First-principles data

formula & space group & case & theory & volume [Å³/atom] & expt. \\
\hline
Li$_{2}$AgAl$_{2}$ & R-3m & - & DFT-r2SCAN & 15.2 & - \\
kagome-staircase cobalt orthovanadate & - & - & r2SCAN+U & 11.1 & volume 11.07 Å³/atom (diffraction) \\
bismuth tetratitanate & C2/c & - & DFT-r2SCAN & 12.3 & volume 12.20 Å³/atom (diffraction) \\
V6MnSi & Pm-3 & - & DFT-r2SCAN & 12.8 & - \\
V$_{2}$As$_{24}$O$_{41}$ & P222 & - & DFT-r2SCAN & 12.9 & - \\
Zn2Sn3O8 & P4332 & - & DFT-r2SCAN & 12.5 & - \\
ZrGeO4 & I41/a & - & DFT-HSE06 & 10.4 & volume 10.41 Å³/atom (diffraction) \\
AgBTe$_{2}$ & I-42d & - & DFT-r2SCAN & 24.3 & - \\
Cu$_{2}$BeGeTe$_{4}$ & I-42m & - & r2SCAN+rVV10 & 25.3 & - \\
YSc$_{3}$O$_{6}$ & P2$_{1}$/m & - & r2SCAN+rVV10 & 11.4 & - \\
ZrPdSb & Pnma & - & DFT-r2SCAN & 19.7 & volume 19.17 Å³/atom (diffraction) \\
AgCd$_{2}$InS$_{4}$ & I-42m & - & r2SCAN+rVV10 & 24.6 & - \\
ScVNi$_{2}$Sn$_{2}$ & R3m & - & DFT-r2SCAN & 17.5 & - \\
Ba5In2Sb6 & Pbam & - & DFT-r2SCAN & 38.8 & - \\
Cd$_{2}$ZnSe$_{2}$S & Imm2 & - & DFT-r2SCAN & 25.4 & - \\
ZnGa$_{3}$ON$_{3}$ & Pmn2$_{1}$ & - & DFT-r2SCAN & 11.5 & - \\
VCo4Be3 & P4/mmm & - & DFT-r2SCAN & 9.2 & - \\
Sr$_{3}$Ta$_{4}$O$_{12}$ & Im-3m & - & DFT-r2SCAN & 13.4 & - \\
strontium aluminate & P2$_{1}$ & non-spin-polarized & r2SCAN+rVV10 & 13.5 & SrAl2O4 (P21): volume 13.71 Å³/atom (diffraction) \\
Ca4ZnO5 & I4 & - & DFT-r2SCAN & 13.0 & - \\
RbSbTeO$_{6}$ & Imma & - & DFT-r2SCAN & 14.7 & - \\
BaIn$_{2}$As$_{2}$ & P2/m & - & DFT-r2SCAN & 30.1 & - \\
ZrSnO4 & Cmmm & - & PBE0 & 12.4 & - \\
Fe$_{4}$Ni$_{5}$Zn & Pmmm & - & DFT-r2SCAN & 11.3 & - \\
Tl$_{2}$PbZrS$_{4}$ & C2/c & - & DFT-r2SCAN & 26.0 & volume 25.31 Å³/atom (296 K, diffraction) \\
Pt$_{3}$In$_{7}$ & Im-3m & - & DFT-r2SCAN & 21.5 & volume 20.95 Å³/atom (293 K, diffraction) \\
Mg2Al2TeSe4 & P-3m1 & - & rev-vdW-DF2 & 24.8 & - \\
NbTe$_{4}$Br & P-1 & - & DFT-HSE06 & 34.5 & - \\
Na$_{2}$Ba$_{2}$In & I4/mmm & - & DFT-r2SCAN & 43.2 & - \\
Pd5BiSe2 & I4/mmm & - & vdW-DF3-opt2 & 18.9 & - \\
MgCd2S3 & Cmc21 & - & DFT-r2SCAN & 24.4 & - \\
Ba$_{4}$SrO$_{5}$ & R-3m & - & r2SCANh & 20.3 & - \\